{"formula": "Sr2TeSe2", "sg": "#139", "case": "external pressure of 4 GPa", "xc": "LAK", "effective mass of electrons [m_e]": 0.34}
{"formula": "fluorine (F)", "sg": "#217", "xc": "GLLB-SC", "theoretical VBM–CBM gap [eV]": 6.04}
{"formula": "TiNi5Cu2", "sg": "#139", "case": "biaxial ε∥ = -0.8%, (001) plane", "xc": "DFT (PBEsol)", "remark": "doubtful: the average over energy may be far from the value at the Fermi level itself, and can even change the other way", "electronic DOS in a window of about ±0.2 eV centered on the Fermi energy [states/eV per atom]": 0.716}
{"formula": "BaTiSe3", "sg": "P3m1", "case": "+4.5% shear strain between [0001] and [11-20]", "xc": "DFT (PBEsol)", "avg. NN distance rNN [angstrom]": 2.677, "minimum distance from Ba to its nearest neighbors [angstrom]": 3.094, "longest Ba bond length in the first coordination shell [angstrom]": 3.380}
{"formula": "TiNi5", "sg": "Cmmm", "case": "-1.5% biaxial strain in the (001) plane", "xc": "MEAM (force field)", "elastic strain energy [meV/atom]": 4.862, "average in-plane normal stress (+ tensile, − compressive) [GPa]": -4.546}
{"formula": "TaPt2Ni", "sg": "#139", "case": "+1% uniaxial deformation along [001]", "xc": "r2SCAN meta-GGA", "average lateral strain [%]": -0.350}
{"formula": "KLaHf2O6", "sg": "#38", "xc": "SCAN", "hole effective mass (harmonic mean over directions) [m_e]": 1.364}
{"formula": "W4Ta3Mo9", "sg": "Pm-3m", "case": "+0.8% biaxial strain in the (110) plane", "xc": "PET-OMAD-S (machine-learned potential)", "elastic strain energy [meV/atom]": 2.363, "average in-plane normal stress (+ tensile, − compressive) [GPa]": 2.928}
{"formula": "Ag2Al2SeS3", "sg": "#5", "xc": "PET-MAD-S 1.6 (machine-learned potential)", "volume [Å^3/atom]": 22.0}
{"formula": "InTaNi2", "sg": "#123", "xc": "mBEEF", "E_form [eV atom⁻¹]": -0.20}
{"formula": "Ni5Al4Ge", "sg": "P4/mmm", "xc": "r2SCAN meta-GGA", "remark": "without LO-TO splitting", "highest-frequency Γ mode without LO–TO splitting [1/cm]": 380}
{"formula": "Au3Ni4In2", "sg": "C2/m", "case": "-1% biaxial strain in the (001) plane", "xc": "vdW-DF3-opt1", "electronic DOS in a window of about ±0.2 eV centered on the Fermi energy [states/eV per atom]": 0.473}
{"formula": "Ba2Y2Sn2O", "sg": "I4/mmm", "xc": "DFT (PBEsol)", "volume [Å^3/atom]": 29.3}
{"formula": "C2N2Se3", "sg": "#62", "xc": "HSE06+D3(BJ)", "lowest Γ-point phonon frequency excluding acoustic modes (imaginary reported as negative) [1/cm]": 29.26}
{"formula": "Ca4SiGe3", "sg": "Cm", "xc": "r2SCAN meta-GGA", "crystallographic density Dx [g cm⁻³]": 3.459, "avg. NN distance rNN [angstrom]": 2.810, "a-axis lattice constant [angstrom]": 9.110, "lattice parameter b [angstrom]": 7.961, "lattice constant c [angstrom]": 5.841, "lattice parameter β (conventional cell) [°]": 113.0}
{"formula": "Mg2La3YO8", "sg": "#38", "xc": "MACE-MPA-0 (machine-learned potential)", "volume [Å^3/atom]": 13.4}
{"formula": "CuGaTeS", "sg": "#9", "case": "biaxial ε∥ = -1%, (001) plane", "xc": "B3PW91", "theoretical VBM–CBM gap [eV]": 1.96}
{"formula": "V2MoSn", "sg": "#40", "case": "biaxial ε∥ = +1.5%, (010) plane", "xc": "PET-OMat-S (machine-learned potential)", "elastic strain energy [meV/atom]": 5.386, "average in-plane normal stress (+ tensile, − compressive) [GPa]": 3.706}
{"formula": "HgZn3SSe3", "sg": "Cm", "case": "+1.2% biaxial strain in the (001) plane", "xc": "Stillinger-Weber (force field)", "volume [Å^3/atom]": 23.6}
{"formula": "TiHf2VO8", "sg": "C222", "case": "+1% biaxial strain in the (100) plane", "xc": "HSE06 hybrid DFT", "net spin moment [μB/atom]": 0.08}
{"formula": "aluminum niobate (AlNbO4)", "sg": "#13", "xc": "TASK", "theoretical smallest direct gap [eV]": 4.319}
{"formula": "chalcopyrite copper aluminum disulfide", "case": "+6.75% [100]/[001] shear strain", "xc": "r2SCAN meta-GGA", "hole effective mass (harmonic mean over directions) [m_e]": 0.898, "elastic strain energy [meV/atom]": 13.82, "shearing stress (τ) [GPa]": 3.586, "experimental value": "unstrained CuAlS2 (I-42d): hole mass = 1.1 m_e (single crystal, heavy holes, topmost valence band V1, from exciton translation mass 1.0-1.3, exciton reflectivity analysis)"}
{"formula": "LaAg2AlPb", "sg": "#123", "xc": "r2SCAN meta-GGA", "volume [Å^3/atom]": 23.9}
{"formula": "Cs2GeCl5Br", "sg": "I4mm", "xc": "PET-OMAD-S (machine-learned potential)", "E_form [eV atom⁻¹]": -1.45}
{"formula": "PuPd2Si2", "sg": "#139", "case": "biaxial ε∥ = +1.6%, (110) plane", "xc": "PET-OMat-S (machine-learned potential)", "elastic strain energy [meV/atom]": 5.610, "average in-plane normal stress (+ tensile, − compressive) [GPa]": 3.275}
{"formula": "ordered PbAs0.5P0.5", "sg": "#38", "xc": "DFT-LDA", "electronic DOS in a window of about ±0.4 eV centered on the Fermi energy [states/eV per atom]": 0.402}
{"formula": "Na4MgSi2Se6", "sg": "#5", "case": "-3% uniaxial deformation along [100]", "xc": "LAK", "theoretical VBM–CBM gap [eV]": 3.44, "experimental value": "unstrained Na4MgSi2Se6 (C2): band gap = 2.85 eV (UV-vis-NIR diffuse reflectance)"}
{"formula": "alpha-UCdO4", "xc": "DFT (PBEsol)", "hole effective mass (harmonic mean over directions) [m_e]": 1.302}
{"formula": "MgScSn6", "sg": "#123", "xc": "DFT (PBEsol)", "bulk modulus K [GPa]": 60}
{"formula": "BiAsSb2S3Te3", "sg": "#6", "case": "with the lattice vectors of ScBiSb2S3Te3", "xc": "HSE06+D3(BJ)", "remark": "doubtful", "strong-absorption onset (α = 10 μm⁻¹) [eV]": 1.329}
{"formula": "La2YBiTe2", "sg": "#44", "case": "+1.2% uniaxial deformation along [001]", "xc": "DFT-LDA", "electronic DOS in a window of about ±0.2 eV centered on the Fermi energy [states/eV per atom]": 0.515}
{"formula": "ZrNb3MoN5", "sg": "Imm2", "xc": "WC", "remark": "doubtful: it includes the strain energy of another functional's geometry", "E_form [eV atom⁻¹]": -1.36}